GFN1-xTB (tight binding) gives anatase (titanium dioxide) (uniaxial strain ε = +1% along [001]) a V/N of 10.2 Å³ per atom. Experimentally, unstrained TiO2 (I41/amd) has a volume of 11.36 Å³/atom (diffraction).
DFT-PBE predicts that orthorhombic Ba2OI2 [Cmmm, orthorhombic] has an electron effective mass of 0.61 m0.